## ordered ZnS0.5Se0.5 [R3m]
DFT (PBE) results
lattice constant a: 3.947 Å
c: 19.36 Å
density: 4.611 g cm⁻³
average nearest-neighbor distance: 2.387 Å
shortest Zn–neighbor distance in the first coordination shell: 2.353 Å
longest center-to-vertex distance in the Zn coordination polyhedron: 2.479 Å

## ordered W0.5Mo0.5SeTe [P3m1]
rev-vdW-DF2 results
lattice constant a: 3.418 Å
c: 27.13 Å
density: 8.384 g cm⁻³
average nearest-neighbor distance: 2.613 Å
shortest Mo–neighbor distance in the first coordination shell: 2.555 Å
longest center-to-vertex distance in the Mo coordination polyhedron: 2.722 Å

## 15R-ZnS, external pressure of 6 GPa
DFT (PBEsol) results
lattice constant a: 3.702 Å
c: 45.48 Å
density: 4.497 g cm⁻³
average nearest-neighbor distance: 2.268 Å
shortest S–neighbor distance in the first coordination shell: 2.267 Å
longest center-to-vertex distance in the S coordination polyhedron: 2.273 Å
experiment: ZnS (15R, R3m) at ambient pressure: a = 3.82, c = 46.8 Å (hexagonal axes); ZnS (wurtzite, P63mc) at ambient pressure: density = 4.1 g/cm³ (synthetic)

## RuIn3 [P42/mnm]
r2SCAN meta-GGA results
lattice constant a: 7.030 Å
c: 7.307 Å
density: 8.195 g cm⁻³
average nearest-neighbor distance: 2.672 Å
shortest Ru–neighbor distance in the first coordination shell: 2.655 Å
longest center-to-vertex distance in the Ru coordination polyhedron: 3.102 Å
experiment: a = 7.003, c = 7.247 Å (diffraction)

## AlGa2P3 [Imm2], external pressure of 8 GPa
DFT (PBEsol) results
lattice constant a: 3.753 Å
unit-cell edge length b: 11.26 Å
c: 5.307 Å
density: 3.841 g cm⁻³
average nearest-neighbor distance: 2.296 Å
average of the 4 shortest interatomic distances from the Al site: 2.304 Å

## Sr2AlTaO6 [P4/mmm]
DFT (PBE) results
lattice constant a: 3.962 Å
c: 7.891 Å
density: 6.423 g cm⁻³
average nearest-neighbor distance: 2.103 Å

## L12 Ni3Fe
DFT (PBEsol) results
lattice constant a: 3.487 Å
density: 9.080 g cm⁻³
average nearest-neighbor distance: 2.466 Å
experiment: a = 3.545 Å (diffraction)

## Rb2FeSi2O6 [C2221]
PBE+U results
lattice constant a: 6.843 Å
unit-cell edge length b: 10.03 Å
c: 10.52 Å